Calculated properties

When BaSr4Co2N4 (space group P4/ncc, tetragonal) is calculated with HSE06, the computed energy gap is 1.18 eV.

We ran HSE06 on Rb3NpSb3Se8 (space group R-3m, rhombohedral) and found that its computed energy gap is 1.44 eV.

When NaTl2YCl6 (space group R-3, rhombohedral) is calculated with HSE06, the computed energy gap is 5.16 eV.

We ran HSE06 on Sr3LaZnRuO8 (space group Amm2, orthorhombic) and found that its computed energy gap is 2.54 eV.

We ran HSE06 on Y6MnSn2S14 (space group P3, trigonal) and found that its computed energy gap is 2.50 eV.

We ran r²SCAN on WMnFeAl (space group F-43m, cubic) and found that its computed energy gap is 0.00 eV.

When La2MgSnO6 (space group R-3, rhombohedral) is calculated with HSE06, the computed energy gap is 5.99 eV.

We ran HSE06 on Ca2MnO3(PO4) (space group Cm, monoclinic) and found that its computed energy gap is 3.35 eV.

When cerium oxyselenide (space group P-3m1, trigonal) is calculated with HSE06, the computed energy gap is 2.61 eV.

We ran r²SCAN on Y3AgAl8 (space group R3m) and found that its computed energy gap is 0.00 eV.

When Ca2ZnN2 (space group I4/mmm) is calculated with GW (G0W0 from r2SCAN), the computed energy gap is 1.90 eV. When it is measured, the optical gap is 1.6 eV (roughly, an indirect gap, at 300 K, by diffuse reflectance, on a polycrystal).

When SrYS2 (space group R-3m, rhombohedral) is calculated with r²SCAN, the computed energy gap is 0.00 eV.

When SrZr4(AsO4)6 (space group R-3, rhombohedral) is calculated with HSE06, the computed energy gap is 6.41 eV.

When TlCeAlS4 (space group P2_1/m, monoclinic) is calculated with HSE06, the computed energy gap is 1.37 eV.

When Mg14ZnVO16 (space group Pmmm, orthorhombic) is calculated with HSE06, the computed energy gap is 2.89 eV.

We ran HSE06 on Rb4In2S5 (space group P-1) and found that its computed energy gap is 3.15 eV.

When RbK2RuO4 (space group I-4, tetragonal) is calculated with HSE06, the computed energy gap is 2.31 eV.

When Ba3PtGa3 (space group C2/m, monoclinic) is calculated with r²SCAN, the computed energy gap is 0.00 eV.

When La4PdGa (space group C2/c, monoclinic) is calculated with r²SCAN, the computed energy gap is 0.00 eV.

We ran r²SCAN on Ba2SrGa2O6 (space group I4/mmm, tetragonal) and found that its computed energy gap is 1.61 eV.

When Y2Zn3Sn3 (space group Pmmm, orthorhombic) is calculated with HSE06, the computed energy gap is 0.00 eV.

We ran HSE06 on C5H13ClN2O2S (space group P2_1/m, monoclinic) and found that its computed energy gap is 6.88 eV.

We ran HSE06 on PbTa3S6 (space group P6_3/mcm, hexagonal) and found that its computed energy gap is 0.00 eV. Experimentally, it has a band gap of 0 eV (a metal, no gap).

When MgTiWO6 (space group P-31c, trigonal) is calculated with r²SCAN, the computed energy gap is 3.34 eV.

We ran HSE06 on RbSb(SO4)F2 (space group Pna21) and found that its computed energy gap is 6.24 eV.

When Ca11GaSb9 (space group Iba2, orthorhombic) is calculated with HSE06, the computed energy gap is 1.38 eV.

When Cd5Te4S (space group R3m, rhombohedral) is calculated with GW (G0W0 from r2SCAN), the computed energy gap is 1.37 eV.

We ran HSE06 on LiAgSn2Cl6 (space group R3) and found that its computed energy gap is 4.34 eV.

We ran HSE06 on Rh2IrIn3 (space group Cmmm, orthorhombic) and found that its computed energy gap is 0.00 eV.

When Na4ReO4N (space group I4, tetragonal) is calculated with HSE06, the computed energy gap is 4.05 eV.

We ran HSE06 on Tb3CuSnS7 (space group P6_3, hexagonal) (remark: 4f levels left out) and found that its computed energy gap is 2.56 eV.

When SrMnRuAs2 (space group I-4m2, tetragonal) is calculated with HSE06, the computed energy gap is 0.00 eV.